Crystal, Space group, System, Method, Remark, Result, expt.
Mg3Pb4Se7 (110), C2/m, 8.0 Å thick film, HSE12, -, "theoretical direct gap E_g,dir 2.742 eV", -
Y5As3, P63/mcm, "Sc substituting for Y (15-fold site), 1 in 20", PBEsol, -, mean density of states in a window of roughly ±0.4 eV centred on E_F 0.714 states/eV per atom, -
Ba3MgFe2O9, P-3m1, -, WC, -, theoretical largest gap near E_F 0.485 eV; theoretical electronic gap between occupied and empty levels 0.485 eV, -
AgInSe2, R-3m, "point defect Ni_Ag, 1 of 7 replaced", PBEsol, -, theoretical electronic gap between occupied and empty levels 0.000 eV, -
Pt8Si, I4/mmm, -, PET-MAD-S 1.6 (machine-learned potential), -, stiffness matrix element C44 50.91 GPa; highest Gamma-point phonon wavenumber of the calculated cell 185.7 cm-1; Poisson's ratio (Voigt–Reuss–Hill average) 0.449; polycrystalline P-wave velocity 3.602 km s⁻¹; transverse elastic wave velocity in the polycrystal 1.099 km s⁻¹; θ_D^el 151.1 K, -
VNi, Pnma, "point defect Au_Ni (11-fold site), 1 of 16 replaced", r2SCAN+rVV10, -, substitution energy E_sub 0.9 eV, -
MoRh3Zn2, P4/mmm, "(101) surface, 5.4 Å film", WC, -, mean density of states in a window of roughly ±0.2 eV centred on E_F 0.699 states/eV per atom, -
MgSc2Ir (110), P4/mmm, 13.2 Å thick film, PET-OMAD-S (machine-learned potential), -, surface formation energy 1.1 J m⁻², -
MgCdZnSeS2, C2, -, LDA, -, hole effective mass (harmonic mean over directions) 0.410 mₑ; enthalpy of mixing ΔH_mix from the Imm2 end members MgCdZnS3 and MgCdZnSe3 1.241 meV atom⁻¹, -
CsPbCl2Br, Cmmm, "point defect Tl_Pb, 1 of 6 replaced", LDA, -, theoretical largest gap near E_F 1.296 eV; theoretical electronic gap between occupied and empty levels 0.000 eV, "undoped CsPbCl2Br (alloy, Pnma): band gap 2.88 eV"
RhCu7, Fm-3m, "point defect N_i^{0}, supercell size: 32 atoms", r2SCAN, -, mean density of states in a window of roughly ±0.4 eV centred on E_F 0.363 states/eV per atom, -
Au7Al5, C2/m, "point defect Tl_Al (12-fold site), 1 of 15 replaced", r2SCAN, -, substitution energy E_sub 1.5 eV, -
SnGeO4 (001), C2/m, 22.3 Å thick film, HSE12, doubtful: it includes the strain energy of another functional's geometry, surface formation energy 0.6 J m⁻², -
Hf3ZrMo4Si4, Pm, -, HSE06, doubtful: it includes the strain energy of another functional's geometry, enthalpy of mixing ΔH_mix from the Pnma end members HfMoSi and ZrMoSi 0.095 meV atom⁻¹, -
In4P3Sb, -, "(11-20) film, about 11 Å thick ({110} on the underlying cubic axes), with As for the outermost Sb", PBEsol, -, valence band maximum below the vacuum level 4.9 eV, -
Hf2TaIr, P4/mmm, -, r2SCAN+rVV10, -, cell volume per atom 18 Å³ per atom, -
Ca2GaBi4, I4/mmm, "neutral Ga vacancy, 28-atom cell", v2-sregTM, doubtful, mean density of states in a window of roughly ±0.4 eV centred on E_F 0.449 states/eV per atom, -
Ga5N2As2Sb, R3m, -, PBEsol, -, G_H 39.51 GPa; aggregate Young's modulus Y (VRH) 101.8 GPa; stiffness matrix element C11 129.5 GPa; stiffness matrix element C12 54.00 GPa; stiffness matrix element C13 43.66 GPa; stiffness matrix element C33 185.6 GPa, -
Cd2Hg2ZnS5, I-4m2, -, rev-vdW-DF2, -, theoretical energy band gap 0.4 eV, -
ZrTiSnS6, P3m1, "point defect V_Ti^{0}, supercell size: 36 atoms", BEEF-vdW, "doubtful: the moment doesn't fit the electron count, so bands are partly filled on this k-mesh", theoretical electronic gap between occupied and empty levels 0.000 eV, -
Hf2RuRh, P4/mmm, "(110) surface, 6.8 Å film", LDA, -, mean density of states in a window of roughly ±0.2 eV centred on E_F 0.592 states/eV per atom, -
Ti2Pd3In, P-3m1, "Sc substituting for Ti (next to 3 In, 8 Pd and 3 Ti), 1 in 12", LDA, doubtful: it includes the strain energy of another functional's geometry, substitution energy E_sub -0.9 eV, -
KInSe, Cmcm, -, WC, -, theoretical energy band gap 0.0 eV, -
Li2BaCd2Ge2, R-3m, "Ga substituting for Ge, 1 in 8", PET-OMAD-S (machine-learned potential), -, substitution energy E_sub 0.5 eV, -